Calculated properties

intermetallic WMoRuNi (Pmmm) was studied in GGA-PBEsol (remark: without LO-TO splitting), where its highest-frequency Γ mode without LO–TO splitting equals 239 cm⁻¹.

solid hydrogen peroxide (HO) (P41212) (at 6 GPa) was studied in vdW-DF-cx (remark: without LO-TO splitting), where its highest-frequency Γ mode without LO–TO splitting equals 2689 cm⁻¹.

Within optB88-vdW, the zinc selenide ZnSe (at 0.5 GPa) (remark: without LO-TO splitting) is found to have a highest-frequency Γ mode without LO–TO splitting of 198 cm⁻¹. Experiment gives ZnSe (zincblende, F-43m) at ambient pressure a highest zone-centre phonon of 207 cm⁻¹ (Raman scattering).

TiNi5 (Cmmm) was studied in SevenNet-l3i5 (machine-learned potential) (remark: without LO-TO splitting), where its highest-frequency Γ mode without LO–TO splitting equals 272 cm⁻¹.

Within r²SCAN, Pb6HgSe3Te4 (R3m) (remark: without LO-TO splitting) is found to have a highest-frequency Γ mode without LO–TO splitting of 159 cm⁻¹.

the zirconium niobium aluminum carbide ZrNbAlC (P63mc) was studied in GGA-PBEsol (remark: without LO-TO splitting), where its highest-frequency Γ mode without LO–TO splitting equals 618 cm⁻¹.

Within GGA-PBEsol, intermetallic LaPdGa2Al4 (P4/mmm) (remark: without LO-TO splitting) is found to have a highest-frequency Γ mode without LO–TO splitting of 344 cm⁻¹.

TiPdCuGa (F-43m) was studied in HSE (remark: without LO-TO splitting), where its highest-frequency Γ mode without LO–TO splitting equals 236 cm⁻¹.

the zirconium ruthenium nitride Zr2RuN3 (P-3m1) was studied in PET-OMat-S (machine-learned potential) (remark: without LO-TO splitting), where its highest-frequency Γ mode without LO–TO splitting equals 530 cm⁻¹.

Within MACE-MPA-0+D3(BJ) (machine-learned potential), Mg2CdZnO4 (I-42m) (remark: without LO-TO splitting) is found to have a highest-frequency Γ mode without LO–TO splitting of 503 cm⁻¹.

the scandium aluminum nitride Sc2Al3N5 (Imm2) was studied in GGA-PBEsol (remark: without LO-TO splitting), where its highest-frequency Γ mode without LO–TO splitting equals 745 cm⁻¹.

intermetallic NiTi (P21/m) (+2.4% shear strain between [100] and [010]) was studied in MEAM (force field) (remark: doubtful: it relaxed to a cell whose proportions differ from the given one's by over 8%; without LO-TO splitting), where its highest-frequency Γ mode without LO–TO splitting equals 312 cm⁻¹.